First-principles data

Task: estimate the DFT (PBE) result for Al2AsSb (R3m).
Answer: atomic volume 27 A^3/atom

Task: estimate the MACE-MPA-0 (machine-learned potential) result for GeSi3 (P3m1) (+0.8% strain applied along the [0001] axis) (remark: without LO-TO splitting).
Answer: highest-frequency Γ mode without LO–TO splitting 398 cm⁻¹
Experiment gives Si0.75Ge0.25 (diamond-type random alloy, Fd-3m) a highest zone-centre phonon of 502 cm⁻¹ (film, 300 K, Raman scattering).

Task: estimate the DFT (PBEsol) result for face-centered cubic silver.
Answer: Poisson's ratio (Voigt–Reuss–Hill average) 0.369, vL (polycrystal) 3.931 km/s, transverse elastic wave velocity in the polycrystal 1.793 km/s and elastic Debye temperature θD 235.7 K
In the lab, it shows a Poisson's ratio of 0.37 (polycrystal, 295 K), a longitudinal speed of sound of 3.65 km/s (polycrystal, 295 K), a transverse speed of sound of 1.61 km/s (polycrystal, 295 K) and a Debye temperature of 225 K (fcc).

Task: estimate the PBEsol+D3 result for CdHgPCl (Pmm2) ((010) biaxial strain, ε = +1.2%).
Answer: calculated Eg (direct) 1.097 eV

Task: estimate the r2SCAN meta-GGA result for LaLuY2O6 (Pm) (-2% strain applied along the [010] axis).
Answer: atomic volume 14 A^3/atom

Task: estimate the r2SCAN meta-GGA result for Ga3Sb2As (P3m1).
Answer: mean density of states in a window of roughly ±0.2 eV centred on EF 0.021 states/eV per atom

Task: estimate the HSE06 hybrid DFT result for NiAs-type chromium monotelluride (P6_3/mmc) (remark: not the ground state).
Answer: calculated bandgap 0.0 eV
When it is measured, the band gap is 0 eV (B8_1 (NiAs type), metallic, no gap).

Q: What does RPBE give for Mg2ZrTiO6 (Amm2)?
A: The CBM effective mass is 0.53 m_e.

Q: What does CHGNet 0.3.0+D3(BJ) (machine-learned potential) give for cubic perovskite rubidium cadmium fluoride?
A: The atomic volume is 18 A^3/atom.

Task: estimate the PET-OMAD-S (machine-learned potential) result for GaAlPAs (Pmm2) (-2.4% axial strain along [010] at fixed cross-section).
Answer: E_strained − E_unstrained 5.415 meV atom⁻¹ and σ (uniaxial, tension positive) -3.400 GPa

Q: What does MACE-MPA-0 (machine-learned potential) give for Pd2GeSi (P2_1/m)?
A: The B0 is 125 GPa.

Q: What does DFT-LDA give for Nb4C2PS (P-6m2) ((0001) biaxial strain, ε = -1.2%)?
A: The calculated bandgap is 0.0 eV.

Task: estimate the vdW-DF-C09 result for WVC2 (Pmm2) (-0.75% biaxial strain in the (100) plane).
Answer: calculated bandgap 0.0 eV

Q: What does SevenNet-l3i5+D3(BJ) (machine-learned potential) give for barium chloride (BaCl2) (P-62m) (-1.5% axial strain along [11-20] at fixed cross-section) (remark: without LO-TO splitting)?
A: The highest-frequency Γ mode without LO–TO splitting is 225 cm⁻¹.

Task: estimate the HSE06 hybrid DFT result for a 2D slab of germanium selenide (GeSe) (+1.5% in-plane biaxial strain).
Answer: ionization potential 5.0 eV

Task: estimate the DFT (PBEsol) result for RuCoAl2 (Fm-3m).
Answer: atomic volume 12 A^3/atom

Q: What does r2SCAN meta-GGA give for rutile-type cobalt(II) fluoride (remark: not the ground state)?
A: The magnetization M is 1.0 μ_B/atom.

Task: estimate the r²SCAN+D3(BJ) result for NbNBr (Pmn21) (+1.5% uniaxial strain along [100]).
Answer: distance from nitrogen to the furthest atom in its first coordination sphere 2.075 angstrom and ⟨ε⊥⟩ -0.439 %

Task: estimate the DFT (PBEsol) result for stannite Cu2CdSnSe4 (I-42m) (+0.5% biaxial strain in the (001) plane) (remark: doubtful).
Answer: perpendicular strain ε⊥ along the (001) normal -0.646 %

Task: estimate the rigid-ion Morse (force field) result for TiSnSi2O8 (Pmmm) (remark: without LO-TO splitting).
Answer: highest-frequency Γ mode without LO–TO splitting 975 cm⁻¹

Q: What does rVV10 give for TlSbSeTe (Pmm2)?
A: The density ρ is 7.125 g cm⁻³, the mean NN distance is 3.089 angstrom, the cell parameter a is 4.427 angstrom, the b is 6.227 angstrom, the unit cell dimension c is 13.51 angstrom and the avg. NN distance at the Se site (6 neighbors) is 3.095 angstrom.

Q: What does HSE06@PBE give for Rb2PbSnI6 (P4/mmm)?
A: The calculated Eg (direct) is 1.295 eV.

Q: What does RPBE give for CrMoN2 (P-3m1) (remark: doubtful: it includes the strain energy of another functional's geometry)?
A: The ΔEf is -0.3 eV atom⁻¹.

Q: What does AM05 give for AlB6N4P3 (Cm)?
A: The atomic volume is 9 A^3/atom.